Calculated properties

At the PBEsol level, Zr2GeSiO8 in No. 82 (remark: without LO-TO splitting) shows a highest-frequency Γ mode without LO–TO splitting of 841 cm^-1. According to MACE-MPA-0+D3(BJ) (machine-learned potential), Ga2TeSe in No. 164 (-0.75% uniaxial strain along [1-100]) (remark: without LO-TO splitting) has a highest-frequency Γ mode without LO–TO splitting of 273 cm^-1. At the PBE level, TlAlH4 in No. 15 (remark: without LO-TO splitting) shows a highest-frequency Γ mode without LO–TO splitting of 1725 cm^-1. At the PET-OMAD-S (machine-learned potential) level, Ca2AlSb in No. 38 (remark: without LO-TO splitting) shows a highest-frequency Γ mode without LO–TO splitting of 254 cm^-1. At the LDA level, Zr5C3Si2 in No. 166 (remark: without LO-TO splitting) shows a highest-frequency Γ mode without LO–TO splitting of 620 cm^-1. At the PBEsol level, NbP in I41md (-0.5% biaxial strain in the (001) plane) (remark: without LO-TO splitting) shows a highest-frequency Γ mode without LO–TO splitting of 392 cm^-1. Experiment gives unstrained NbP (non-centrosymmetric body-centred tetragonal (NbAs type), I41md) a highest zone-centre phonon of 389.2 cm⁻¹ (single crystal, 300 K, polarized micro-Raman). According to PBEsol, lonsdaleite (C) in No. 194 (remark: without LO-TO splitting) has a highest-frequency Γ mode without LO–TO splitting of 1310 cm^-1. As measured, C (diamond, Fd-3m) has a highest zone-centre phonon of 1332 cm⁻¹ (single crystal, T2g, Raman). At the SevenNet-l3i5 (machine-learned potential) level, CoPdSbAs in No. 25 (remark: without LO-TO splitting) shows a highest-frequency Γ mode without LO–TO splitting of 255 cm^-1.